Calculated properties

Crystal; Space group; System; experiment; Theory; Remark; Result
monoclinic Al2Si2O7; C2/c; (001) surface, 4.4 Å thick film; -; HSE06@PBE; -; calculated smallest direct gap 5.571 eV
orthorhombic SnRb2Br3Cl3; Fmm2; -; -; PET-OMat-S (machine-learned potential); -; volume 34.6 Å³ per atom
Ni2TlS2; I4/mmm; -; -; r²SCAN; -; density of states within about 0.2 eV of the Fermi level 0.866 states/eV per atom
trigonal Pb6S5Se; P-3m1; -; -; PBEsol; doubtful: the gap is so narrow that the bands may be inverted; electron effective mass 0.12 electron masses
trigonal Mo3TiC2N2; P3m1; -; -; PBEsol; -; magnetic moment 0.06 μB per atom
trigonal Zr2HfCN2; P-3m1; neutral missing C atom, 24-site supercell; -; PBEsol; -; density of states within about 0.4 eV of the Fermi level 0.286 states/eV per atom
Ge4H; -; 2D sheet; -; PBEsol; -; ionization energy 4.38 eV
trigonal W3TiC2N2; P3m1; P-on-C substitution (next to 6 W), 1 in every 8 substituted; -; PET-OMAD-S (machine-learned potential); -; substitution energy 1.78 eV
rhombohedral Ti2Al5 intermetallic; R-3m; neutral missing Al atom (site 3 of 3), 28-atom host supercell, Ti-rich regime; -; PBEsol; -; formation energy 0.79 eV
ferroelectric orthorhombic ZrO2; -; (010) surface, 15.3 Å thick film; ZrO2 (phase not stated): electron affinity = 2.07 eV; HSE06@PBE; -; electron affinity 3.11 eV
hexagonal CrSn2 intermetallic; P6222; (0001) surface, 9.9 Å thick film; -; PBEsol; -; work function 4.17 eV
ZrBr3; P63/mcm; Ti substituting for Zr, 16.7% Ti; -; PBE+D3(BJ); doubtful; "density of states within about 0.4 eV of the Fermi level 0.311 states/eV per atom; spin polarisation near the Fermi level 32.04 %; net spin moment of the cell 0.792 μB; largest spin moment on one atom 0.550 μB"
PtRhCo4Ni2Al8; I4/mmm; -; -; LDA; -; magnetic moment 0.10 μB per atom
inverse perovskite Ba3PbO; Pm-3m; -; volume = 32.54 Å³/atom (diffraction); revPBE+D3(BJ); -; volume 33.8 Å³ per atom
monoclinic MgAg2 intermetallic; C2/m; (110) surface, 8.9 Å thick film; -; PBE; -; surface energy 0.84 J/m²
tetragonal indium gallium aluminum phosphide InGa5Al2P8; I-4; -; -; GFN1-xTB (tight binding); -; "shear modulus (Hill average) 36.22 GPa; Young's modulus (Hill average) 92.87 GPa; highest zone-centre vibration of the computed cell 399.9 cm⁻¹; Poisson's ratio (Hill average) 0.282; Vickers hardness (empirical estimate) 5.469 GPa; longitudinal speed of sound in a polycrystal 5.813 km/s"
L10 FeNi; P4/mmm; (110) surface, 3.5 Å film; -; PW91; -; magnetic moment 1.79 μB per atom
rhombohedral yttrium scandium nitride YSc6N7; R-3m; -; -; r²SCAN; -; formation energy -2.16 eV per atom
rhombohedral Pd4Te3S5; R3; -; -; PBE; -; volume 20.1 Å³ per atom
cubic niobium tungsten carbide NbW3C4; Pm-3m; -; -; PBEsol; -; "density of states within about 0.4 eV of the Fermi level 0.458 states/eV per atom; shear modulus (Hill average) 182.9 GPa; Young's modulus (Hill average) 471.9 GPa; highest zone-centre vibration of the computed cell 621.4 cm⁻¹"
Cd2ZnTe3; P3m1; (11-20) surface, 9.0 Å film; -; HSE06; -; electron affinity 3.37 eV
cubic ReO3; Pm-3m; N substituting for O, 1 in 24; -; SevenNet-0 (machine-learned potential); -; substitution energy 3.21 eV
orthorhombic Pd2GeSi; Pmn21; -; -; SevenNet-l3i5 (machine-learned potential); -; volume 15.9 Å³ per atom
zinc-blende CdTe; F-43m; (110) surface, 4.7 Å film; ionisation energy = 5.8 eV ((110) face); LAK; -; ionization energy 5.56 eV
hexagonal WAl5 intermetallic; P6322; -; -; PBE; -; density of states within about 0.4 eV of the Fermi level 0.188 states/eV per atom
monoclinic Bi4Se4IBr3; Pm; -; -; PET-OMAD-S (machine-learned potential); -; volume 30.7 Å³ per atom
orthorhombic yttrium scandium aluminum nitride YSc2AlN4; Cmmm; -; -; PBEsol; -; calculated band gap 0.15 eV
monoclinic GaTe; -; -; band gap = 1.66 eV (layered, 300 K); HSE06@PBE; -; calculated band gap 1.31 eV
L12 AlCo3; -; (111) surface, 6.1 Å thick film; -; PBEsol; -; surface energy 2.09 J/m²
1T-HfSe2; P-3m1; sheet, 1 layer; bulk HfSe2 (1T, P-3m1): smallest direct gap = 2.02 eV (reflectivity); LDA; -; calculated smallest direct gap 1.302 eV
monoclinic Pb4Se3Te; C2/m; (100) surface, 21.4 Å thick film; -; PET-OMat-S (machine-learned potential); -; surface energy 0.39 J/m²
CdI2-type MgI2; -; 2D sheet, 4-layer stack; -; r²SCAN+D3(BJ); -; "mean distance to the nearest neighbour 2.918 Å; height between the outermost atoms 23.94 Å; mean spacing of the layers 6.869 Å"